Computed values

hexagonal Ir2Si (space group P6_3/mmc) (under 5 GPa) was studied in r2SCAN, where its lowest Γ-point phonon frequency excluding acoustic modes (imaginary reported as negative) equals -160.4 1/cm.
Cd3S2Te (space group P3m1) (-3% biaxial strain in the (0001) plane) was studied in CHGNet 0.3.0 (machine-learned potential), where its lowest Γ-point phonon frequency excluding acoustic modes (imaginary reported as negative) equals 16.01 1/cm.
ScNbSi2 (space group Pmn21) (+1.2% biaxial strain in the (010) plane) was studied in PBEsol, where its lowest Γ-point phonon frequency excluding acoustic modes (imaginary reported as negative) equals 150.3 1/cm.
monoclinic InSe (space group C2/m) (+2.4% biaxial strain in the (001) plane) was studied in PET-MAD-S 1.6+D3(BJ) (machine-learned potential), where its lowest Γ-point phonon frequency excluding acoustic modes (imaginary reported as negative) equals 57.29 1/cm.
Within PET-OMat-S (machine-learned potential), CdZnBi4 (space group F222) is found to have a lowest Γ-point phonon frequency excluding acoustic modes (imaginary reported as negative) of 12.17 1/cm.
Within PBE, trigonal AuCuSnBi (space group P3m1) (biaxially strained by -2% in the (11-20) plane) is found to have a lowest Γ-point phonon frequency excluding acoustic modes (imaginary reported as negative) of 63.86 1/cm.
Experimentally, ZrO2 (phase not stated) at ambient pressure has a size of the birefringence of 0.07. Experimentally, ZrO2 (tetragonal, P42/nmc) has a refractive index of 2.05 (film, visible region, approximate). Experimentally, ZrO2 (tetragonal, P42/nmc) at ambient pressure has an electronic permittivity of 4.9 (orientation average). tetragonal ZrO2 (under 6 GPa) was studied in r2SCAN, where its lowest Γ-point phonon frequency excluding acoustic modes (imaginary reported as negative) equals 138.2 1/cm, its orientationally averaged electronic relative permittivity εr,∞ equals 5.106, its n∞ (orientational average) equals 2.260 and its Δn (ne − no) equals -0.108.
Within PET-OMat-S (machine-learned potential), monoclinic CuGaSSe (space group Cc) is found to have a lowest Γ-point phonon frequency excluding acoustic modes (imaginary reported as negative) of 66.56 1/cm.
tetragonal BaCuSF (space group P4/nmm) was studied in PET-MAD-S 1.6 (machine-learned potential), where its lowest Γ-point phonon frequency excluding acoustic modes (imaginary reported as negative) equals 51.45 1/cm.
Within PET-OMAD-S (machine-learned potential), tetragonal CuSe (space group P4_2/mmc) is found to have a lowest Γ-point phonon frequency excluding acoustic modes (imaginary reported as negative) of 99.86 1/cm.
Experimentally, Na2MgC2O6 (R-3) at ambient pressure has a refractive index of 1.45 (at 589 nm, along c). Within r2SCAN, rhombohedral Na2MgC2O6 (space group R-3) (under 2.5 GPa) is found to have a lowest Γ-point phonon frequency excluding acoustic modes (imaginary reported as negative) of 119.9 1/cm, an orientationally averaged electronic relative permittivity εr,∞ of 2.433, a n∞ (orientational average) of 1.560 and a Δn (ne − no) of -0.149.
Within PET-OMAD-S (machine-learned potential), tetragonal Ag6InSi (space group P4/mmm) is found to have a lowest Γ-point phonon frequency excluding acoustic modes (imaginary reported as negative) of 66.80 1/cm.
FeCo2NiB4 (space group Pm) was studied in PET-OMat-S (machine-learned potential), where its lowest Γ-point phonon frequency excluding acoustic modes (imaginary reported as negative) equals 185.1 1/cm.
cubic AuCu2Pt (space group F-43m) was studied in SevenNet-l3i5 (machine-learned potential), where its lowest Γ-point phonon frequency excluding acoustic modes (imaginary reported as negative) equals 109.0 1/cm.
Within PBEsol, tetragonal MgTaNbO6 (space group P4_2nm) (biaxially strained by +0.75% in the (001) plane) is found to have a lowest Γ-point phonon frequency excluding acoustic modes (imaginary reported as negative) of -38.35 1/cm, an orientationally averaged electronic relative permittivity εr,∞ of 5.545, a n∞ (orientational average) of 2.355 and a Δn (ne − no) of 0.101.
Within MACE-MPA-0 (machine-learned potential), rhombohedral SnSiO4 (space group R-3m) is found to have a lowest Γ-point phonon frequency excluding acoustic modes (imaginary reported as negative) of -234.1 1/cm.
orthorhombic Hf2NiCu (space group Amm2) was studied in PET-OMat-S (machine-learned potential), where its lowest Γ-point phonon frequency excluding acoustic modes (imaginary reported as negative) equals 94.27 1/cm.
Within PBE, trigonal BaAlSiH (space group P3m1) (biaxially strained by -1% in the (0001) plane) is found to have a lowest Γ-point phonon frequency excluding acoustic modes (imaginary reported as negative) of 136.6 1/cm.
rhombohedral CaLaSn2O6 (space group R32) was studied in SevenNet-l3i5 (machine-learned potential), where its lowest Γ-point phonon frequency excluding acoustic modes (imaginary reported as negative) equals -119.4 1/cm.
Within r2SCAN, Cu3PS4 (space group Pmn21) (+6.75% shear strain between [100] and [001]) is found to have a lowest Γ-point phonon frequency excluding acoustic modes (imaginary reported as negative) of 67.20 1/cm, an orientationally averaged electronic relative permittivity εr,∞ of 8.727 and a n∞ (orientational average) of 2.954.
Within AM05, orthorhombic Ge3Si5 (space group Pmm2) (biaxially strained by +3% in the (001) plane) is found to have a lowest Γ-point phonon frequency excluding acoustic modes (imaginary reported as negative) of 81.57 1/cm.
Within PBE+D3(BJ), trigonal Mo2Se3Te (space group P3m1) (biaxially strained by -1.6% in the (0001) plane) is found to have a lowest Γ-point phonon frequency excluding acoustic modes (imaginary reported as negative) of 31.35 1/cm.
Measurements on unstrained LiCl (Fm-3m) find an electronic permittivity of 2.75. wurtzite LiCl (biaxially strained by -2.4% in the (0001) plane) was studied in PBEsol, where its lowest Γ-point phonon frequency excluding acoustic modes (imaginary reported as negative) equals 65.39 1/cm and its orientationally averaged electronic relative permittivity εr,∞ equals 2.566.
cubic Laves phase SrIr2 was studied in PET-MAD-S 1.6 (machine-learned potential), where its lowest Γ-point phonon frequency excluding acoustic modes (imaginary reported as negative) equals -31.28 1/cm.